Computed values

Formula  Symmetry  lab value  Functional  Remark  Result
pyrite-type MnTe₂  Pa3̄  ordered moment 5 μB (pyrite, for Mn)  vdW-DF-cx  -  spin moment at the Mn site 2.68 Bohr magnetons
beta-BMn  -  -  MS2  -  spin moment at the Mn site 1.89 Bohr magnetons
MnPS3  C2/m  ordered moment 4.43 μB (for Mn, by neutron diffraction)  r2SCAN+rVV10  -  spin moment at the Mn site 4.33 Bohr magnetons
spessartine (Al₂Mn₃O₁₂Si₃)  -  -  optB88-vdW  -  spin moment at the Mn site 4.25 Bohr magnetons
β-MnS  F4̄3m  ordered moment 5 μB (β, zinc blende, for Mn)  r2SCAN0  -  spin moment at the Mn site 4.36 Bohr magnetons
barium manganese arsenide (BaMn₂As₂)  I4/mmm  ordered moment 3.88 μB (for Mn, at 10 K, by neutron diffraction, on a powder)  rVV10  -  spin moment at the Mn site 3.29 Bohr magnetons
intermetallic MnNi  P4/mmm  MnNi (L1_0, P4/mmm): ordered moment 3.8 μB (for Mn)  revTPSS  -  spin moment at the Mn site 3.08 Bohr magnetons; spin moment at the Ni site 0.00 Bohr magnetons
Heusler GaMnRu₂  Fm3̄m  -  DFT-PBE  -  spin moment at the Mn site 2.55 Bohr magnetons
spinel Cr₂MnS₄  Fd3̄m  ordered moment 4.7 μB (powder, for Mn, 4.2 K, neutron diffraction), ordered moment 3 μB (powder, for Cr, 4.2 K, neutron diffraction)  RPBE  -  spin moment at the Mn site 4.04 Bohr magnetons; spin moment at the Cr site 2.75 Bohr magnetons
L21 GaMn₂V  -  ordered moment 1.28 μB (for Mn, with roughly 8% anti-site disorder, at 6 K, by neutron diffraction), ordered moment 0.7 μB (for V, with roughly 8% anti-site disorder, at 6 K, by neutron diffraction)  DFT-r2SCAN  -  spin moment at the Mn site 3.38 Bohr magnetons; spin moment at the V site 2.01 Bohr magnetons
cubic Cl₃MnTl  -  Cl3MnTl (phase not stated): ordered moment 4.7 μB (for Mn, 4.2 K, neutron diffraction)  vdW-DF2  -  spin moment at the Mn site 4.30 Bohr magnetons
Mn₅O₁₂Si₃  Ia3̄d  -  r2SCAN+U  -  spin moment at the Mn site 4.40 Bohr magnetons
manganese tantalum oxide (Mn₃Ta₂O₈)  I4₁/a  -  rev-vdW-DF2  -  spin moment at the Mn site 4.06 Bohr magnetons
Mn₃S₁₂Sb₄Sm₂  C2/m  -  vdW-DF2  4f moments left out  spin moment at the Mn site 4.18 Bohr magnetons
MnO₄S  Cmcm  ordered moment 4.8 μB (orthorhombic, for Mn, 4.2 K)  DFT-PBEsol  -  spin moment at the Mn site 4.07 Bohr magnetons
Cu2MnIn  Fm-3m  -  revPBE+D3  -  spin moment at the Mn site 3.54 Bohr magnetons